Computed values

| Crystal | Space group | System | observed | Theory | Remark | Result |
|---|---|---|---|---|---|---|
| FeCs2O3 | C2/c | double counting: following, kelvin: 600 | - | PBEsol+DMFT at 600 K | - | magnetic-ion share of the DOS at whichever edge of that gap has the smaller share 39 % |
| BeCdSr2Te4 | I-42m | - | - | r2SCAN+rVV10 | - | total magnetic moment per atom 0.00 Bohr magnetons per atom |
| BiAgTe2 | R-3m | - | BiAgTe2 (P-3m1): volume = 29.89 Å³/atom (diffraction) | r2SCAN+D4 | - | mean atomic volume 29.2 Å³ per atom |
| Cd2OS | I-42d | - | - | HSE06 | - | theoretical band gap 1.32 eV |
| Cs4CuO4 | C2/m | - | - | PBE | - | formation energy from the elements -0.94 eV/atom |
| AgNO3 | Pnma | - | AgNO3 (Pbca): formation enthalpy = -0.2579 eV/atom (298 K) | r2SCAN | - | formation energy from the elements -0.26 eV/atom |
| MgCN2 | I-42d | - | MgCN2 (R-3m): formation enthalpy = -60.3 kcal/mol, or -0.654 eV/atom (298 K) | PBE | - | formation energy from the elements -0.54 eV/atom |
| NiHoSe | P63/mmc | - | - | r2SCAN | - | mean atomic volume 17.7 Å³ per atom |
| Be5B2 | I41/amd | - | - | PBE | - | B_0 155 GPa |
| Fe2GeO5 | Cc | - | - | r2SCAN+U | - | mass per unit volume 5.40 g/cm³; energy relative to competing phases 41 meV per atom |
| Ga2Co6Se7S2 | P31m | - | - | r2SCAN | - | formation energy from the elements -0.46 eV/atom |
| Ta4WSi3 | I4/mcm | - | - | r2SCAN | - | mass per unit volume 13.31 g/cm³; energy relative to competing phases 4 meV per atom; E_coh per atom 7.30 eV/atom; N(E_F) 0.50 per eV per atom |
| Pb3C12ClF5 | P1 | - | - | HSE06 | - | theoretical band gap 0.15 eV |
| Nb4O5 | Cmmm | - | - | PBE | - | B_0 213 GPa |
| Yb5Si3C | P63/mcm | - | - | r2SCAN | the magnetic order is undecided | total magnetic moment per atom 0.00 Bohr magnetons per atom |
| K6LaSb3 | C2/m | - | - | r2SCAN+rVV10 | - | formation energy from the elements -0.72 eV/atom |
| Al2Ba | Fd-3m | - | - | r2SCAN+rVV10 | - | total magnetic moment per atom 0.00 Bohr magnetons per atom |
| PbTl4Te3 | R-3m | - | PbTl4Te3 (tetragonal, I4/mcm): band gap = 0.19 eV (single crystal, ellipsometry / UV-vis diffuse reflectance) | HSE06 | - | theoretical minimum direct band gap 0.87 eV |
| Rh2PaLu | Pmn21 | - | - | r2SCAN | - | mass per unit volume 12.26 g/cm³; energy relative to competing phases 53 meV per atom; E_coh per atom 6.29 eV/atom; N(E_F) 0.73 per eV per atom |
| UNSe | P4/nmm | - | - | PBE | - | formation energy from the elements -1.39 eV/atom |
| MoVO5 | P4/n | - | ordered moment = 0.41 μB (for V, 2 K, neutron powder diffraction) | r2SCAN+U | - | maximum local moment m_max 0.37 μB; saturation magnetisation μ_0M_s 0.00 T; FM stabilisation energy against the most favourable competing order -29 meV per magnetic atom |
| BaTl2Cl4 | P4/mmm | - | - | r2SCAN+rVV10 | - | theoretical minimum direct band gap 3.54 eV |
| LaAuZnGe | Amm2 | - | - | r2SCAN | - | formation energy from the elements -0.76 eV/atom |
| K2PaF7 | C2/c | - | - | r2SCAN+rVV10 | - | formation energy from the elements -3.80 eV/atom |
| BeW5TaGe | Pmm2 | - | - | r2SCAN | - | mass per unit volume 16.28 g/cm³; energy relative to competing phases 200 meV per atom; E_coh per atom 6.87 eV/atom; N(E_F) 0.28 per eV per atom |
| LuMoO7I | P-1 | - | - | r2SCAN+D4 | - | mean atomic volume 16.8 Å³ per atom |
| Bi5TiCe3 | P63/mcm | - | - | r2SCAN+rVV10 | - | mass per unit volume 9.75 g/cm³; energy relative to competing phases -27 meV per atom; E_coh per atom 4.27 eV/atom; N(E_F) 0.48 per eV per atom |
| LiBC2 | C2/m | - | - | r2SCAN | - | formation energy from the elements -0.26 eV/atom |
| Cu4AsTe3 | Cmm2 | - | - | PBEsol | - | mass per unit volume 7.20 g/cm³; N(E_F) 0.41 per eV per atom |
| Hg3S2F2 | I213 | - | - | r2SCAN | - | r2SCAN electronic dielectric constant 5.38 |
| NaGd2O2F3 | R3m | - | - | PBE | - | maximum local moment m_max 6.82 μB; saturation magnetisation μ_0M_s 0.00 T; FM stabilisation energy against the most favourable competing order -4 meV per magnetic atom |
| RbCo2F6 | F-43m | - | - | r2SCAN+U | - | maximum local moment m_max 3.13 μB; saturation magnetisation μ_0M_s 0.09 T; FM stabilisation energy against the most favourable competing order -106 meV per magnetic atom |